With r2SCAN, we obtain for Sr2STe (space group R-3m) a volume per atom of 32 Å^3/atom. With PBEsol, we obtain for wurtzite ZnS (space group P63mc) (-3% uniaxial strain along [1-100]) a volume per atom of 19 Å^3/atom. When unstrained ZnS (P63mc) is measured, the volume is 19.81 Å³/atom (diffraction). With vdW-DF3-opt1, we obtain for CaNiC2 (space group Amm2) a volume per atom of 12 Å^3/atom. Calculations on RbHS (space group Cmcm) (-2% biaxial strain in the (001) plane) with BEEF-vdW yield a volume per atom of 27 Å^3/atom.